{"compound": "InMnO₃", "space_group": "P6₃/mmc", "system": "(0001) in-plane biaxial strain of -1.6%", "lab value": "InMnO3 (P63cm): ordered moment 3.25 μB (for Mn, at 1.5 K, by neutron diffraction, on a powder)", "method": "HSE06", "remark": "not the ground state", "maximum atom-resolved spin moment [μ_B]": 3.305}
{"compound": "RbN₂", "space_group": "I4/mmm", "method": "PET-OMAD-S (machine-learned potential)", "cell volume per atom [Å³ per atom]": 21.7}
{"compound": "WMoSSe₃", "space_group": "P3m1", "method": "PBE", "computed lowest direct bandgap [eV]": 1.508}
{"compound": "MgZn2Se3", "space_group": "Imm2", "system": "+1.5% uniaxial strain along [001]", "method": "RPBE", "cell volume per atom [Å³ per atom]": 25.7}
{"compound": "TiRu₃O₈", "space_group": "C2/m", "system": "-3% [001] uniaxial strain", "method": "r2SCAN", "density of states N(E) averaged over approximately E_F ± 0.4 eV [states/eV per atom]": 0.627, "total energy per atom referenced to zero strain [meV/atom]": 3.464, "stress along the uniaxial loading direction (positive for tension) [GPa]": -3.282}
{"compound": "AuCo₂Sn", "space_group": "P6̄m2", "system": "AFM, alternating (0001) planes", "method": "PBEsol", "maximum atom-resolved spin moment [μ_B]": 0.000, "E − E(FM start) [meV per Co atom]": 113.7}
{"compound": "GaAl2BN4", "space_group": "Pm", "method": "PBE", "computed lowest direct bandgap [eV]": 3.182}
{"compound": "ZnCu2SnO4", "space_group": "P4mm", "method": "rev-vdW-DF2", "remark": "doubtful", "density of states N(E) averaged over approximately E_F ± 0.2 eV [states/eV per atom]": 0.283}
{"compound": "4H-SiC", "space_group": "P63mc", "system": "+1.6% uniaxial strain along [1-100]", "lab value": "unstrained SiC (4H, P63mc): hole mass 1 m_e (300 K)", "method": "PBEsol", "orientationally averaged effective hole mass (harmonic average) [m_0]": 0.727, "total energy per atom referenced to zero strain [meV/atom]": 3.483, "stress along the uniaxial loading direction (positive for tension) [GPa]": 7.302}
{"compound": "LiCuHf4S8", "space_group": "F-43m", "method": "PBEsol", "cell volume per atom [Å³ per atom]": 19.5}
{"compound": "YIn₂N₃", "space_group": "P3̄m1", "method": "PBE", "ρ [g/cm^3]": 7.337, "mean nearest-neighbor separation [Å]": 2.386, "lattice parameter along the a axis [Å]": 3.407, "c [Å]": 8.116, "average In-site bond length (6 nearest neighbors) [Å]": 2.385}
{"compound": "Tl₄MnF₇", "space_group": "I4̄m2", "method": "r2SCAN", "magnetic moment [μB per atom]": 0.00}
{"compound": "Al₂Cu", "space_group": "P3̄m1", "system": "(0001) in-plane biaxial strain of +1%", "lab value": "unstrained Al2Cu (I4/mcm): volume 14.96 Å³/atom (diffraction)", "method": "WC", "cell volume per atom [Å³ per atom]": 14.7}
{"compound": "Ag₃Cu₃Sn₂", "space_group": "Pm", "system": "(100) in-plane biaxial strain of -1%", "method": "PBE", "lattice parameter along the a axis [Å]": 5.281, "lattice parameter b [Å]": 4.552, "c [Å]": 5.671, "ρ [g/cm^3]": 9.158, "mean nearest-neighbor separation [Å]": 2.770, "shortest Sn nearest-neighbour distance [Å]": 2.766}
{"compound": "AlB3N4", "space_group": "P-4m2", "system": "-3% biaxial strain in the (110) plane", "method": "GFN1-xTB (tight binding)", "remark": "doubtful", "electron effective mass [m_0]": 2.36}
{"compound": "ZrRuN₂", "space_group": "R3̄m", "method": "GW (G₀W₀@PBE)", "computed VBM–CBM gap [eV]": 0.96}
{"compound": "Ba₃MgP₂O", "space_group": "P4/mmm", "method": "HSE06@PBE", "computed lowest direct bandgap [eV]": 1.273}
{"compound": "MnSnS₃", "space_group": "R3", "method": "MACE-MPA-0 (machine-learned potential)", "elastic stiffness coefficient c44 [GPa]": 14.64, "Poisson's ratio ν_H in the Hill approximation": 0.297, "longitudinal wave speed c_L in a polycrystal [km s⁻¹]": 4.294, "isotropic aggregate V_S [km s⁻¹]": 2.307, "Debye temperature from elastic wave velocities [K]": 273.8}
{"compound": "thortveitite-type cadmium pyrovanadate", "system": "-3.6% (001) biaxial strain, out-of-plane dimension fixed", "method": "HSE06", "computed lowest direct bandgap [eV]": 3.996}
{"compound": "TiTaC₂", "space_group": "P4/mmm", "method": "PBE", "ΔH_f [eV atom⁻¹]": -0.83}
{"compound": "B2 ScCd", "method": "r2SCAN", "elastic stiffness coefficient c44 [GPa]": 63.34, "Poisson's ratio ν_H in the Hill approximation": 0.278, "longitudinal wave speed c_L in a polycrystal [km s⁻¹]": 4.578, "isotropic aggregate V_S [km s⁻¹]": 2.540, "Debye temperature from elastic wave velocities [K]": 300.9}
{"compound": "IrCoNiSi₆", "space_group": "P3m1", "method": "MACE-MPA-0 (machine-learned potential)", "isotropic shear modulus μ (Hill approximation) [GPa]": 44.43, "isotropic Young's modulus in the Voigt–Reuss–Hill (VRH) scheme [GPa]": 122.9, "elastic stiffness coefficient c11 [GPa]": 229.1, "elastic stiffness coefficient c12 [GPa]": 138.8, "elastic stiffness coefficient c13 [GPa]": 144.4, "elastic stiffness coefficient c33 [GPa]": 264.2}
{"compound": "HfNbN₂", "space_group": "P3m1", "method": "MACE-MPA-0 (machine-learned potential)", "remark": "doubtful: it relaxed to a cell whose proportions differ from the given one's by over 8%", "compression modulus [GPa]": 203}
{"compound": "MgCdSn₂O₆", "space_group": "R3", "system": "(101̄0) in-plane biaxial strain of +0.75%", "method": "PBEsol", "orientationally averaged effective hole mass (harmonic average) [m_0]": 2.169, "total energy per atom referenced to zero strain [meV/atom]": 0.810, "average in-plane stress (σ_xx + σ_yy)/2 (tensile > 0) [GPa]": 1.673}